DFT results

Crystal, System, Theory, Computed widest gap near the Fermi level [eV], Computed gap between filled and empty levels [eV], experiment
wurtz-stannite MgCu2SiS4, "Ga_Mg, sublattice concentration 1/4", r2SCAN+D4, 0.802, 0.288, "undoped MgCu2SiS4 (Pmn21): band gap 3.2 eV (powder, UV/Vis/NIR diffuse reflectance)"